With r2SCAN, we obtain for C15b ZrNi₅ a magnetic moment of 0.26 μB per atom.
Calculations on CdCl2-type NiI₂ with vdW-DF3-opt2 (remark: in its own antiferromagnetic order) yield a magnetic moment of 0.00 μB per atom.
With BLYP, we obtain for C15 ZrCr₂ a magnetic moment of 0.00 μB per atom.
With HSE06+D3, we obtain for GdPd₃ [Pm3̄m] a magnetic moment of 1.77 μB per atom. As measured, it has a saturation moment per atom of 1.75 μB (cubic AuCu3 type, 1.8 K, isothermal magnetisation).